formula, symmetry, system, method, remark, result, experiment
CsBiF4, R-3m, -, LDA, -, c13 41.09 GPa; c33 91.67 GPa; c44 21.15 GPa; polycrystalline Poisson's ratio ν (Hill average) 0.338; longitudinal sound velocity v_l (polycrystalline) 3.844 km s⁻¹; shear sound speed (polycrystalline) 1.902 km s⁻¹, -
CaFe2OS2, Pmmn, -, LDA, -, magnetization M 0.96 μB/atom, -
ScPb2SbO6, P4/mmm, at 8 GPa, GGA-PBE, -, atomic volume 13.1 Å³ per atom, -
Cs4ZrSnI12, R-3m, +1.5% biaxial strain in the (11-20) plane, rev-vdW-DF2, -, conduction-band effective mass 0.47 m_e, -
BiVTe4, P-6m2, -, r²SCAN, doubtful: it includes the strain energy of another functional's geometry, ΔE_f -0.07 eV per atom, -
Ba2FeNbO6, P4/mmm, biaxially strained by +1% in the (001) plane, GGA-PBEsol, -, magnetization M 0.40 μB/atom, -
rocksalt GeSe, -, at p = 2 GPa, MACE-MPA-0 (machine-learned potential), -, atomic volume 22.0 Å³ per atom, GeSe (Pnma) at ambient pressure: volume = 22.91 Å³/atom (diffraction)
ordered In1.5Al0.5O3, R3, biaxially strained by +1.6% in the (0001) plane, LDA, doubtful, E(ε) − E(0) 6.592 meV/atom, -
La2Ni2In, P4/mbm, "+3% shear, axes [110] and [001]", LDA, -, DOS within ~0.2 eV of E_F 0.696 states/eV per atom, -
Ba2TiRuO6, P4/mmm, -, GGA-PBE, -, lowest zone-centre optic mode frequency (negative when imaginary) -141.7 1/cm, -
ordered Ta0.5Nb0.5B, Amm2, uniaxial strain ∥ [100]: +1%, PET-MAD-S 1.6 (machine-learned potential), -, atomic volume 11.4 Å³ per atom, -
cubic HfO2, Fm-3m, at p = 9 GPa, GGA-PBEsol, -, atomic volume 10.3 Å³ per atom, HfO2 (Fm-3m) at ambient pressure: volume = 11.15 Å³/atom (diffraction)
WHfV2O8, Cmmm, -, PET-OMat-S (machine-learned potential), -, lowest zone-centre optic mode frequency (negative when imaginary) 58.38 1/cm, -
ordered PbZr0.5Ti0.5O3, P4/mmm, at p = 5 GPa, GGA-PBEsol, doubtful, conduction-band effective mass 0.72 m_e, -
3R-MoSe2, R3m, +1% biaxial strain in the (0001) plane, PBE0@PBE, -, calculated VBM–CBM gap 1.89 eV, "MoSe2 (3-layer polytype, R3m): optical gap = 1.51 eV (nanostructure, 2 layers, photoluminescence)"
KScAg4O4, I-4m2, at p = 10 GPa, mBJ, -, hole effective mass (harmonic mean over directions) 1.762 m_e, -